Compound & Space group & Functional & r2SCAN electronic dielectric constant & experiment \\
\hline
ZnSiAs2 & P-42c & r²SCAN & 11.19 & ZnSiAs2 (I-42d): electronic permittivity 10.308 (in the basal plane) \\
GeBrF & Pna2_1 & r²SCAN & 3.58 & - \\
TiSnF6 (titanium tin fluoride) & R-3 & r²SCAN & 3.07 & - \\
Ca2V2O7 (calcium vanadium oxide) & Ima2 & r²SCAN & 5.31 & - \\
CuAlSi2P4 & I-4 & r²SCAN & 10.42 & - \\
Ca2Pt3O8 (calcium platinum oxide) & R-3m & r²SCAN & 5.20 & - \\
Bi(IO3)(SO4) & P2_1/c & r²SCAN & 4.18 & - \\
KNaTeS2 & Cmc2_1 & r²SCAN & 6.51 & - \\
Cs4TeI2 & I4/mmm & r²SCAN & 3.29 & - \\
MgGeP2 & P-4m2 & r²SCAN & 8.89 & - \\
GaSb (gallium antimonide) & - & r²SCAN & 15.73 & electronic permittivity 14.44 \\
Be3TeSe2 & Cmc21 & r²SCAN & 6.09 & - \\
CdAl4P4S & R3m & r²SCAN & 6.96 & - \\
Ge3P4 & I-42m & r²SCAN & 13.34 & - \\
Y4Pt4O13 (yttrium platinum oxide) & Imm2 & r²SCAN & 9.88 & - \\
CuZn2AlS4 (copper zinc aluminum sulfide) & I-4 & r²SCAN & 5.72 & - \\
Zn2SnON2 & I-4m2 & r²SCAN & 6.85 & - \\
In2Al3BiSb4 (indium aluminum bismuth antimonide) & R3m & r²SCAN & 12.12 & - \\
MgNb2O4 (magnesium niobium oxide) & Pnnm & r²SCAN & 8.29 & - \\
Li5SbO5 & C2/m & r²SCAN & 3.04 & - \\
ZnBe2Te3 & I-4m2 & r²SCAN & 7.19 & - \\
CaTeO3 & P6_3mc & r²SCAN & 3.01 & - \\
TlSb3S5 & P21/c & r²SCAN & 9.98 & - \\
KNaNbOF5 & Pna2_1 & r²SCAN & 2.12 & - \\
Li2Ga3AlAs2Te4 & Cm & r²SCAN & 8.53 & - \\
RbNaMgBr3Cl & Pmc21 & r²SCAN & 2.83 & - \\
KSrGeNbO6 & F-43m & r²SCAN & 4.55 & - \\
MgCdZn2Te4 (magnesium cadmium zinc telluride) & I-42m & r²SCAN & 6.91 & - \\
BAsSe3 & C2/m & r²SCAN & 9.52 & - \\
(NH4)3CsGe4Br12 & R3 & r²SCAN & 4.48 & - \\